Calculated properties

Q: What does DFT-r2SCAN give for Sn2CGe [P3m1]?
A: The density of states within about 0.4 eV of the Fermi level is 0.190 states/eV per atom.

Task: estimate the HSE06@PBE result for a freestanding sheet of monoclinic GaSe [C2/m] (number of layers: 3).
Answer: ionization potential 5.37 eV
In experiments on GaSe (phase not stated), the ionisation energy is 5.4 eV.

Task: estimate the DFT-PBE result for Sn [Fm-3m].
Answer: volume 28.1 Å³ per atom
When Sn (I41/amd) is measured, the volume is 27.05 Å³/atom (diffraction).

Task: estimate the DFT (LDA) result for a (11-20)-oriented surface of greenockite (CdS) (10.3 Å slab).
Answer: surface energy 0.50 J/m²

Q: What does PBE+D4 give for a (111)-oriented surface of Au (11.8 Å slab)?
A: The work function is 5.18 eV.
When it is measured, the work function is 5.5 eV ((111) face, two-photon photoemission).

Q: What does PBE0@PBE give for a (0001)-oriented surface of corundum-type In2S3 (8.8 Å slab)?
A: The ionization potential is 7.84 eV.

Task: estimate the DFT-PBEsol result for tetragonal ZrWTe8 [P422].
Answer: density of states within about 0.4 eV of the Fermi level 0.337 states/eV per atom

Task: estimate the DFT-PBEsol result for a (11-20)-oriented surface of rhombohedral AlBSb2 [R3m] (8.0 Å slab).
Answer: electron affinity 4.44 eV

Task: estimate the rev-vdW-DF2 result for a freestanding sheet of rhombohedral GeBiSbTe4 [R3m] (number of layers: 1).
Answer: energy of formation -0.09 eV per atom

Q: What does DFT-PBEsol give for the (001) surface of CdO [Fm-3m] (4.8 Å film) (remark: doubtful: it includes the strain energy of another functional's geometry)?
A: The surface energy is 0.75 J/m².
When CdO (Fm-3m) is measured, the mean surface energy is 0.5 J/m² (rough surface enthalpy from heat of dissolution of powder, heat of solution calorimetry).

Q: What does DFT-PBEsol give for GaF3 [Pm-3m]?
A: The static permittivity is 6.6.

Task: estimate the PBE+U result for orthorhombic CrMoO6 [Pmc2_1] (remark: doubtful).
Answer: mean electron mass 1.62 electron masses

Q: What does PW91 give for a freestanding sheet of ordered BiSbSe1.5Te1.5?
A: The electron affinity is 4.78 eV.

Task: estimate the DFT-PBE result for Bi substituting for Hf in a sheet of HfTiS2Se2 (25% Bi).
Answer: work function 5.90 eV

Task: estimate the MACE-MPA-0+D3(BJ) (machine-learned potential) result for monoclinic ordered Al0.2In0.6Ga0.2P [Pm].
Answer: bulk modulus 81 GPa

Task: estimate the DFT-PBEsol result for a (11-20)-oriented surface of rhombohedral LiCuHBr [R3m] (7.5 Å slab).
Answer: ionization potential 5.11 eV

Task: estimate the r2SCAN+D3(BJ)-ATM result for S substituting for Se in KMo3Se3 [P63/m] (1 in 12).
Answer: substitution energy -0.34 eV

Q: What does mBJ give for triclinic Cd2Mg3ZnO6 [P1]?
A: The theoretical band gap is 3.09 eV.

Q: What does DFT-PBEsol give for hcp Al [P6_3/mmc]?
A: The volume is 16.4 Å³ per atom.
As measured, Al (Fm-3m) has a volume of 16.41 Å³/atom (diffraction).

Task: estimate the r2SCAN+rVV10 result for a (110)-oriented surface of cubic TaWMo2 [Fm-3m] (6.7 Å slab) (remark: doubtful: it includes the strain energy of another functional's geometry).
Answer: surface energy 3.54 J/m²

Q: What does DFT-PBEsol give for monoclinic Zn3GaAlN4 [Cc]?
A: The mean distance from Al to its 4 nearest neighbours is 1.907 Å.

Q: What does DFT (LDA) give for orthorhombic ordered Ga0.2Al0.8As [Imm2]?
A: The lattice constant a is 3.991 Å, the lattice constant b is 19.94 Å and the lattice constant c is 5.634 Å.

Task: estimate the GFN1-xTB (tight binding) result for monoclinic ordered Al0.75Ga0.25P [Pm].
Answer: bulk modulus 63 GPa

Task: estimate the DFT-r2SCAN result for a neutral Ir vacancy in C15 YIr2 [Fd-3m] (24-atom cell).
Answer: mean outward shift of the defect site's first shell of neighbours 0.012 Å and largest shift of a host atom 0.053 Å

Q: What does DFT-PBEsol give for a (110)-oriented slab of ScAg (≈10 Å thick, Sc → Zn substitution at the outermost Sc sites)?
A: The density of states within about 0.2 eV of the Fermi level is 0.525 states/eV per atom.

Task: estimate the DFT-PBE result for a (010)-oriented surface of orthorhombic NbPt2 [Immm] (6.0 Å slab).
Answer: surface energy 2.66 J/m²

Task: estimate the DFT-PBEsol result for neutral antisite molybdenum on the chromium sublattice in trigonal MoCrC2 [P-3m1] (supercell of 36 atoms).
Answer: density of states within about 0.4 eV of the Fermi level 0.443 states/eV per atom

Q: What does PBE+D3(BJ) give for a chlorine-on-oxygen substitution (site 2 of 3) in theta-Al2O3 [C2/m] (1 of 18 replaced) (remark: doubtful: it includes the strain energy of another functional's geometry)?
A: The substitution energy is 7.31 eV.

Q: What does DFT-r2SCAN give for a cadmium-on-calcium substitution in orthorhombic Ca2Cu6P5 [Fmmm] (1 of 4 replaced)?
A: The substitution energy is 3.52 eV.

Q: What does PET-OMat-S (machine-learned potential) give for a (001)-oriented surface of tetragonal ZnP2 (4.6 Å slab)?
A: The surface energy is 0.46 J/m².

Q: What does revPBE+D3 give for orthorhombic ordered ZnSe0.5S0.5 [Pmn2_1] (remark: doubtful: it includes the strain energy of another functional's geometry)?
A: The energy of formation is -0.73 eV per atom.

Q: What does r2SCAN+rVV10 give for a (101)-oriented surface of tetrataenite (NiFe) (8.2 Å slab)?
A: The work function is 4.98 eV.